{"compound": "BaSr3La2O6", "space_group": "C2", "method": "vdW-DF-cx", "computed band gap E_g [eV]": 0.00}
{"compound": "trigonal ordered SnS1.5Se0.5", "space_group": "P3m1", "method": "HSE06@PBE", "computed band gap E_g [eV]": 1.39}
{"compound": "monoclinic ordered NaBa0.5Sr0.5BO3", "space_group": "C2/m", "system": "C2/m order with 40% unlike pairs", "method": "PBE0-1/3", "computed band gap E_g [eV]": 7.10}
{"compound": "W", "space_group": "Fd-3m", "system": "+2.25% biaxial strain in the (001) plane, other dimensions held", "method": "DFT-PBEsol", "computed band gap E_g [eV]": 0.00, "experimental value": "unstrained W (phase not stated): band gap 0 eV (a metal, no gap)"}
{"compound": "trirutile zinc tantalate", "system": "+0.5% biaxial strain in the (100) plane", "method": "DFT (r2SCAN)", "computed band gap E_g [eV]": 3.36, "experimental value": "unstrained ZnTa2O6 (Pbcn): band gap 4.36 eV"}
{"compound": "trigonal V3S2Te4", "space_group": "P3m1", "system": "spins alternating (11-20) planes", "method": "DFT (LDA)", "computed band gap E_g [eV]": 0.00}
{"compound": "tetragonal Pb4GeSe5", "space_group": "I4", "method": "hybrid DFT (HSE06)", "computed band gap E_g [eV]": 1.00, "experimental value": "Pb4GeSe5 (alloy, Fm-3m): band gap 0.35 eV (300 K)"}
{"compound": "tetragonal SrCu2O2", "space_group": "I4_1/amd", "system": "+1% biaxial strain in the (110) plane", "method": "GW (G₀W₀@r²SCAN)", "computed band gap E_g [eV]": 2.45, "experimental value": "unstrained SrCu2O2 (I41/amd): band gap 3.3 eV"}